crystal & symmetry & method & average volume per atom [Å3/atom] & experiment \\
\hline
ordered Si$_{0.5}$Ge$_{2.5}$C & P$\bar{4}$2m & DFT (PBE) & 17.2 & - \\
Mg2SnSiN4 & P21 & SevenNet-0 (machine-learned potential) & 12.5 & - \\
TaS & P$\bar{6}$m2 & PET-OMAD-S (machine-learned potential) & 15.0 & - \\
RuCuAl4 & R-3m & DFT-LDA & 15.9 & - \\
Si$_2$GeC & P$\bar{4}$m2 & PET-OMat-S (machine-learned potential) & 15.3 & - \\
MgSn$_2$O$_5$ & Cmcm & MACE-MPA-0 (machine-learned potential) & 13.4 & - \\
ordered Zr$_{0.5}$Ti$_{0.5}$C & Pmmn & DFT (PBEsol) & 11.3 & - \\
ordered Sn$_{0.5}$Si$_{0.5}$C & P$\bar{4}$m2 & SCAN & 12.9 & - \\
TaSiC$_2$ & R3m & DFT (PBEsol) & 12.2 & - \\
FeCoPtNi9 & P3m1 & EAM (force field) & 11.1 & - \\
FePtNi & P3m1 & EAM (force field) & 12.1 & - \\
YOCl & P4/nmm & DFT-LDA & 15.8 & volume = 16.75 Å³/atom (diffraction) \\
In2GaAs2Sc3N8 & Pm & DFT (PBEsol) & 14.0 & - \\
trigonal Pb3SSeTe & P3m1 & PET-OMAD-S (machine-learned potential) & 29.1 & - \\
wurtzite CdS & - & DFT (PBEsol) & 24.8 & volume = 25.12 Å³/atom (diffraction) \\
TiO$_2$ & P3$_1$21 & Buckingham (force field) & 21.4 & TiO2 (P42/mnm): volume = 10.41 Å³/atom (diffraction) \\